Calculations on a 2D form of SrI2 (R-3m, rhombohedral) (3L) with LDA yield a conduction band minimum below the vacuum level of 3.22 eV. Calculations on PdSnTeSe3 (P21, monoclinic) with r²SCAN yield a density of states N(E) averaged over approximately EF ± 0.4 eV of 0.248 states/eV per atom. With r²SCAN, we obtain for Pd_Cu (next to 4 Cr and 8 Pt) in CrPt4Cu3 (C2/m, monoclinic) (substitution level 1/12) a ΔE_sub of 0.24 eV. With r²SCAN, we obtain for AgCu2Al2(100) (P4/mbm, tetragonal) (10.7 Å thick) a vacuum work function of 4.49 eV. With r²SCAN, we obtain for a vanadium atom occupying a Mo lattice site in SrMoO4 (P21/c, monoclinic) (substitution level 1/4) a cell spin magnetic moment of 1 μB and a largest local spin magnetic moment μ_spin of 0.643 μB. Calculations on K2FeRuO6 (R3m, rhombohedral) with PBEsol yield a formation energy per atom of -1.35 eV/atom. With BLYP, we obtain for neutral V_As (site 3 of 4) in ordered Ga0.875Al0.125P0.5As0.5 (R3m, rhombohedral) (48-atom supercell) (remark: doubtful) a cell spin magnetic moment of 0.360 μB and a largest local spin magnetic moment μ_spin of 0.041 μB. Calculations on Ga_Ge in ordered V2Ge0.5Si0.5N (P-6m2, hexagonal) (substitution level 1/4) with r²SCAN yield a density of states N(E) averaged over approximately EF ± 0.4 eV of 0.733 states/eV per atom. Calculations on neutral O_i in NiCu3 (C2/m, monoclinic) (32-atom host supercell, Ni-rich regime) with r2SCAN+rVV10 yield a formation energy of 0.15 eV. Calculations on HfTiPd (Pnma, orthorhombic) with r²SCAN yield a cell volume per atom of 18.3 A^3/atom. With r2SCAN+D4, we obtain for neutral Li_i in Al6N2P3As (Cm, monoclinic) (relative to the pure elements, supercell of 36 atoms) a formation energy of 0.64 eV. Calculations on neutral Pb_Zr in PbZrO3 (Imma, orthorhombic) (30-atom supercell) with HSE06 yield a calculated width of the largest electronic gap close to EF of 3.144 eV and a calculated energy of the lowest unoccupied state relative to the highest occupied state of 3.144 eV. Calculations on a neutral Sn-on-Ga antisite in Zr4GaSnC2 (P-6m2) (32-atom cell) with HISS yield a density of states N(E) averaged over approximately EF ± 0.4 eV of 0.261 states/eV per atom. Calculations on the (100) surface of Ag4Al5 (P-1) (4.0 Å film) with HSE06 (remark: doubtful: it includes the strain energy of another functional's geometry) yield a surface energy of 1.01 J/m². With PBEsol, we obtain for a neutral Mn-on-Pt antisite in Nb2Mn3Pt (R-3m) (24-atom cell) a mean radial shift ⟨Δr⟩ of the defect's first neighbours (negative if inward) of -0.042 angstrom and a maximum host-atom displacement Δr_max of 0.057 angstrom. Calculations on TiVWMn(110) (F-43m, cubic) (6.4 Å thick) with HSE06 yield a density of states N(E) averaged over approximately EF ± 0.2 eV of 0.857 states/eV per atom. Calculations on CdP2 (Pna21, orthorhombic) with DD-r2SCANH yield a calculated width of the largest electronic gap close to EF of 2.220 eV and a calculated energy of the lowest unoccupied state relative to the highest occupied state of 2.220 eV. Experiment gives CdP2 (P43212) a band gap of 2.06 eV (single crystal, 300 K). Calculations on La6CuSe5 (C2/m, monoclinic) with r²SCAN yield a density of states N(E) averaged over approximately EF ± 0.4 eV of 0.617 states/eV per atom. Calculations on tetragonal Heusler MnRh2Sb with PBEsol+DMFT yield a largest screened d-shell local moment in the paramagnetic phase of 3.824 μB and a largest equal-time local magnetic moment of any d shell of 3.930 μB. With r2SCAN+D3(BJ), we obtain for As_Se (site 3 of 4) in Hf2ZrSnSe8 (P2/m, monoclinic) (substitution level 1/16) an a-axis length of 6.565 angstrom, a unit-cell edge length b of 3.764 angstrom, a unit-cell edge length c of 12.42 angstrom, a mean distance between the dopant and its 3 nearest neighbours of 2.719 angstrom and a per-atom volume change ΔV/V0 of -0.450 %. Calculations on ordered Hg0.4Zn0.6Se0.4Te0.6(11-20) (R3m, rhombohedral) (8.6 Å thick) with HISS yield a calculated Eg (direct) of 2.102 eV. With r2SCAN50, we obtain for Te_As in Ga6N2P3As (P3m1, trigonal) (substitution level 1/4) (remark: doubtful) a cell spin magnetic moment of 0.000 μB and a largest local spin magnetic moment μ_spin of 0.000 μB. With r²SCAN, we obtain for MnFe2Co3 (P4/mmm, tetragonal) a formation energy per atom of -0.25 eV/atom. Calculations on As_Sc in B1 ScS (substitution level 1/16) with PBEsol yield a ΔE_sub of 5.98 eV. With r²SCAN, we obtain for ordered ZrPtGa0.5Al0.5 (P-6m2, hexagonal) an a-axis length of 4.456 angstrom and a unit-cell edge length c of 6.027 angstrom. With HSE12, we obtain for Hf3PtS4Te4 (P2/m, monoclinic) a density of states N(E) averaged over approximately EF ± 0.4 eV of 0.169 states/eV per atom. With PBEsol, we obtain for neutral V_Ba in BaClBr (Pnma, orthorhombic) (relative to the pure elements, supercell of 24 atoms) a formation energy of 7.79 eV. With vdW-DF-cx, we obtain for Ti_V in VAgGa (P4/nmm, tetragonal) (substitution level 1/8) a density of states N(E) averaged over approximately EF ± 0.4 eV of 0.519 states/eV per atom. Calculations on Hf2MoPtSi2(110) (Pmc21, orthorhombic) (10.1 Å thick) with HSE06 yield a calculated E_gap of 0.00 eV. With MS-B86bl, we obtain for neutral V_Ca in CaMgIn (Pnma, orthorhombic) (relative to the pure elements, supercell of 24 atoms) (remark: doubtful: it includes the strain energy of another functional's geometry) a formation energy of 2.25 eV. Calculations on RbAgH2Br4 (I222, orthorhombic) with r2SCAN+D3(BJ)-ATM yield a calculated E_gap of 3.48 eV. With r²SCAN, we obtain for Ta4AlB10 (P6/mmm) an a-axis length of 3.050 angstrom and a unit-cell edge length c of 16.80 angstrom.